DFT results

When pyrochlore bismuth stannate is calculated with LDA, the hole mass (harmonic mean over directions) is 3.116 m_e.
We ran PET-OMat-S (machine-learned potential) on rhombohedral Al7Au3Lu in R-3c, #167 (under uniaxial strain of +0.5% in the [11-20] direction) and found that its volume is 18.0 Å³ per atom. In the lab, unstrained Al7Au3Lu (R-3c) shows a volume of 17.52 Å³/atom (diffraction).
When tetragonal NdSH in P4/nmm, #129 is calculated with PBE, the elastic constant C44 is 49.45 GPa, the largest spin moment on one atom is 2.945 μB, the Poisson's ratio (Hill average) is 0.246, the longitudinal speed of sound in a polycrystal is 4.737 km/s, the transverse speed of sound in a polycrystal is 2.750 km/s and the elastic Debye temperature is 356.5 K.
We ran PBEsol on double perovskite AlLiNa2H6 and found that its hole mass (harmonic mean over directions) is 0.597 m_e.
We ran PBEsol on In2Ge2O7 in Fd-3m (at 6 GPa) and found that its mean electron mass is 0.20 electron masses.
When BaSrZr2O6 in Amm2 (+2.4% uniaxial strain along [001], other dimensions held) is calculated with PBEsol, the energy relative to the unstrained cell is 6.023 meV/atom and the uniaxial stress, positive in tension is 5.414 GPa.
When orthorhombic B4NP2As in Amm2, #38 (external pressure of 4 GPa) is calculated with AM05, the computed band gap is 0.00 eV.
We ran PBEsol on GeSi3 in P3m1 (+1.2% biaxial strain in the (0001) plane) (remark: doubtful: the gap is so narrow that the bands may be inverted) and found that its hole mass (harmonic mean over directions) is 0.191 m_e.
When trigonal HfZrCrN3 in P3m1, #156 is calculated with PBE, the density of states within about 0.4 eV of the Fermi level is 0.277 states/eV per atom and the largest spin moment on one atom is 2.268 μB.
When rutile molybdenum dioxide in P4_2/mnm, #136 (under uniaxial strain of +2.4% in the [001] direction) is calculated with PBE (remark: doubtful), the density of states within about 0.2 eV of the Fermi level is 0.248 states/eV per atom and the spin polarisation near the Fermi level is 78.85 %.
When orthorhombic IrW2NbO8 in Cmmm, #65 ([100]–[010] shear strain: +2.25%) is calculated with PET-OMAD-S (machine-learned potential), the energy relative to the unstrained cell is 0.238 meV/atom and the shear stress is 0.596 GPa.
When tetragonal Bi3Eu in P4/mmm, #123 ((001) in-plane biaxial strain of +1.5%) is calculated with PET-OMat-S (machine-learned potential), the energy relative to the unstrained cell is 0.996 meV/atom and the mean in-plane stress, positive in tension is 0.206 GPa.
We ran r2SCAN on high tridymite (silica) ((10-10) in-plane biaxial strain of -0.8%) (remark: doubtful) and found that its hole mass (harmonic mean over directions) is 1.783 m_e and its energy relative to the unstrained cell is 1.820 meV/atom.
When trigonal LaLuO3 (lanthanum lutetium oxide) in P3m1, #156 ((0001) in-plane biaxial strain of +0.5%) is calculated with PBE, the volume is 14.9 Å³ per atom.
When monoclinic In4AuNi7 in P2/m, #10 ([100]–[010] shear strain: +3%) is calculated with r2SCAN, the mean distance to the nearest neighbour is 2.565 Å, the shortest distance from In to its first shell of neighbours is 2.514 Å and the longest distance from In to its first shell of neighbours is 3.340 Å.
When rhombohedral ScBN2 in R-3m, #166 is calculated with PBEsol (remark: without LO-TO splitting), the top optical phonon is 736 cm⁻¹.
When cubic RuTiBa2O6 in Fm-3m, #225 is calculated with PBE, the lattice constant a is 8.047 Å, the density is 6.624 g/cm³, the mean distance to the nearest neighbour is 2.172 Å, the shortest distance from Ba to its first shell of neighbours is 2.845 Å and the longest distance from Ba to its first shell of neighbours is 2.845 Å.
We ran GFN1-xTB (tight binding) on orthorhombic C3Ge3Si4 in Imm2, #44 (remark: without LO-TO splitting) and found that its top optical phonon is 628 cm⁻¹.
When monoclinic Zn3PbSe2Te2 in Pm, #6 is calculated with LDA, the mean electron mass is 0.44 electron masses.
When IrNi in P4/mmm is calculated with PET-OMat-S (machine-learned potential), the elastic constant C44 is 174.5 GPa, the Poisson's ratio (Hill average) is 0.298, the longitudinal speed of sound in a polycrystal is 5.131 km/s, the transverse speed of sound in a polycrystal is 2.753 km/s and the elastic Debye temperature is 392.1 K.
We ran PBE on rhombohedral AuCuO2 in R-3m, #166 (external pressure of 8 GPa) and found that its lattice constant a is 2.970 Å, its lattice constant c is 18.22 Å, its density is 10.47 g/cm³, its mean distance to the nearest neighbour is 2.002 Å and its change in volume is -5.278 %.
When Ti4GeC3 in P-43m is calculated with PET-MAD-S 1.6 (machine-learned potential), the volume is 15.2 Å³ per atom.
When WVS3Se in P3m1 (+3% uniaxial strain along [11-20], other dimensions held) is calculated with LDA, the density of states within about 0.2 eV of the Fermi level is 0.346 states/eV per atom, the spin polarisation near the Fermi level is -28.20 % and the largest spin moment on one atom is 0.722 μB.
We ran SevenNet-l3i5 (machine-learned potential) on rhombohedral Ti2CSi in R-3m, #166 ((0001) in-plane biaxial strain of +1.6%) and found that its energy relative to the unstrained cell is 5.381 meV/atom and its mean in-plane stress, positive in tension is 4.003 GPa.
We ran PET-OMat-S (machine-learned potential) on orthorhombic Zr2InYN4 in Cmmm, #65 and found that its bulk modulus is 190 GPa.
We ran SevenNet-l3i5 (machine-learned potential) on rhombohedral MgGeO3 (magnesium metagermanate) in R32, #155 ((0001) in-plane biaxial strain of +2.4%) and found that its energy relative to the unstrained cell is 12.96 meV/atom and its mean in-plane stress, positive in tension is 8.330 GPa.
We ran SCAN on K2WCl6 in Fm-3m (remark: doubtful: it includes the strain energy of another functional's geometry) and found that its energy of formation is -1.49 eV per atom. Experiment gives it a formation enthalpy of -1380 kJ/mol (single crystal, 298 K).
We ran MACE-MPA-0 (machine-learned potential) on hexagonal lanthanum oxysulfide (biaxially strained by +1.5% in the (0001) plane, cell otherwise fixed) and found that its energy relative to the unstrained cell is 5.812 meV/atom and its mean in-plane stress, positive in tension is 2.981 GPa.
When trigonal ordered Cd0.5Zn0.5S in P3m1, #156 is calculated with GLLB-SC, the computed smallest direct gap is 2.428 eV.
We ran GW (G0W0 from PBE) on orthorhombic SnGeSeTe in Pmn2_1, #31 (+1.5% [100] uniaxial strain, lateral dimensions fixed) and found that its computed band gap is 0.64 eV.
When Ba2OI2 in Cmmm (-1% uniaxial strain along [010]) is calculated with WC, the energy relative to the unstrained cell is 0.283 meV/atom and the uniaxial stress, positive in tension is -0.273 GPa.
When tetragonal SnRuBa2O6 in P4/mmm, #123 ((001) in-plane biaxial strain of -0.5%) is calculated with PBEsol (remark: doubtful), the net moment is 0.03 μB per atom.